Calculated properties

When ScTaO4 (space group Cmmm, no. 65) (biaxially strained by +0.8% in the (001) plane) is calculated with MACE-MPA-0+D3(BJ) (machine-learned potential), the elastic strain energy is 1.718 meV/atom and the average in-plane stress (tensile positive) is 2.834 GPa.
We ran GGA-PBEsol on SnSi2CGe2 (space group P3m1, no. 156) (external pressure of 5 GPa) and found that its density of states within about 0.4 eV of the Fermi energy is 0.166 states/eV per atom.
We ran SCAN on FeCoB2 (space group Pmc2_1, no. 26) (biaxially strained by -2.4% in the (001) plane) and found that its total magnetic moment per atom is 0.30 μB/atom.
We ran GGA-PBEsol on KAg3Li4S4 (space group P-43m) and found that its ΔHf is -0.81 eV/atom.
When D023 HfAl3 ([001] axis strained uniaxially by +1%) is calculated with GGA-PBE, the density of states within about 0.2 eV of the Fermi energy is 0.272 states/eV per atom.
When BC2N (space group P2221) (-1.6% biaxial strain in the (010) plane) is calculated with PBE0 (remark: doubtful: it includes the strain energy of another functional's geometry), the elastic strain energy is 5.948 meV/atom.
We ran r²SCAN on C15 CaPd2 (space group Fd-3m) and found that its compression modulus is 105 GPa.
We ran r²SCAN on Li13Sn5 (space group P-3m1, no. 164) (external pressure of 6 GPa) and found that its density of states within about 0.4 eV of the Fermi energy is 0.160 states/eV per atom.
We ran PBEsol+U on Cd4Pb2S3Se3 (space group P3m1) (remark: doubtful) and found that its hole effective mass (harmonic mean over directions) is 0.831 m0.
When ZrNbCN (space group R3m, no. 160) is calculated with GGA-PBEsol, the atomic volume is 11.5 Å³/atom.
When Cs2LiInCl6 (space group P4/mmm, no. 123) is calculated with GGA-PBEsol, the atomic volume is 28.0 Å³/atom. When Cs2LiInCl6 (R-3m) is measured, the volume is 28.02 Å³/atom (diffraction).
We ran GGA-PBEsol on HfSiO4 (space group F-43m, no. 216) (external pressure of 1.5 GPa) and found that its length of lattice vector a is 8.165 angstrom, its crystallographic density Dx is 3.302 g/cm^3, its mean NN distance is 1.670 angstrom and its ⟨dNN⟩ (Hf site, 4-fold coordination) is 1.915 angstrom. In experiments on HfSiO4 (zircon type (hafnon), I41/amd) at ambient pressure, the density is 6.95 g/cm³ (synthetic).
When LaBrCl2 (space group Pm, no. 6) ([100] axis strained uniaxially by +3%) is calculated with GGA-PBE, the elastic strain energy is 2.177 meV/atom and the uniaxial normal stress (compression negative) is 0.779 GPa.
We ran r2SCAN+rVV10 on Ta2W3MoN6 (space group P3m1, no. 156) and found that its calculated E_gap is 0.00 eV.
When GaAlWO6 (space group P-42_1m, no. 113) is calculated with GGA-PBE, the atomic volume is 10.4 Å³/atom.
When Li2InSb (space group P4/mmm, no. 123) is calculated with GGA-PBEsol, the calculated E_gap is 0.00 eV.
When MgZnSn2O6 (space group R3, no. 146) (external pressure of 4 GPa) is calculated with r²SCAN, the calculated minimum direct band gap is 2.844 eV.
We ran GGA-PBEsol on SnSi3 (space group Fmm2, no. 42) ([001] axis strained uniaxially by +2%) and found that its elastic strain energy is 2.453 meV/atom and its uniaxial normal stress (compression negative) is 1.645 GPa.
We ran GGA-PBEsol on CoP4 (space group Immm, no. 71) (external pressure of 12 GPa) and found that its atomic volume is 12.6 Å³/atom.
We ran GGA-PBEsol on K2TaNbO6 (space group P4/mmm, no. 123) (biaxially strained by +1% in the (110) plane) and found that its elastic strain energy is 2.820 meV/atom and its average in-plane stress (tensile positive) is 3.774 GPa.
When K2GeF6 (space group P-3m1, no. 164) is calculated with GGA-PBEsol, the average electron effective mass is 0.66 m0.
When SnPSe3 (space group P21/c) is calculated with LDA (remark: doubtful: the k-points may have missed a band edge, or a crossing of bands), the average electron effective mass is 0.48 m0.
We ran GGA-PBE on HfTi2Ta3N6 (space group Pmm2) (-1.5% uniaxial strain along [001]) and found that its length of lattice vector a is 3.127 angstrom, its unit-cell parameter b is 4.388 angstrom, its unit-cell parameter c is 9.209 angstrom, its crystallographic density Dx is 11.84 g/cm^3, its mean NN distance is 2.172 angstrom and its shortest Ti–neighbor distance in the first coordination shell is 2.140 angstrom.
We ran GGA-PBE on Hf2Ti3C5 (space group R-3m) (+0.5% biaxial strain in the (0001) plane) and found that its atomic volume is 11.2 Å³/atom.
We ran PBE+D3(BJ) on InBNSb (space group Cm, no. 8) (external pressure of 1.5 GPa) and found that its density of states within about 0.2 eV of the Fermi energy is 0.318 states/eV per atom and its ⟨vF⟩ is 6.950 10⁵ m/s.
We ran LDA on MnS (space group Cmc2_1, no. 36) (+1.5% [100] uniaxial strain, lateral dimensions fixed) and found that its total magnetic moment per atom is 0.00 μB/atom.
We ran PET-OMat-S (machine-learned potential) on In2B2SbAs2P (space group Pmm2, no. 25) and found that its lowest Γ-point phonon frequency excluding acoustic modes (imaginary reported as negative) is 46.20 cm-1.
We ran LDA on TaPI (space group P-6m2, no. 187) (ordered P-6m2 structure with 35% unlike-atom pairs) and found that its density of states within about 0.4 eV of the Fermi energy is 0.571 states/eV per atom.
When GeSi3 (space group P3m1, no. 156) is calculated with PET-MAD-S 1.6 (machine-learned potential), the compression modulus is 84 GPa.
When ScNiAs (space group F-43m) is calculated with MACE-MPA-0 (machine-learned potential), the shear modulus (VRH average) is 68.11 GPa, the aggregate Young's modulus Y (VRH) is 174.9 GPa, the elastic stiffness coefficient c11 is 209.1 GPa, the elastic stiffness coefficient c12 is 97.65 GPa, the elastic stiffness coefficient c44 is 77.91 GPa and the Poisson's ratio from the Hill-averaged bulk and shear moduli is 0.284.
We ran r²SCAN on TiWO5 (space group I4mm) (remark: doubtful) and found that its average electron effective mass is 0.41 m0.
When IrNi3Si8 (space group R-3m, no. 166) ((0001)-plane biaxial strain: +2.4%, cell clamped out of plane) is calculated with GFN1-xTB (tight binding), the elastic strain energy is 11.63 meV/atom and the average in-plane stress (tensile positive) is 4.685 GPa.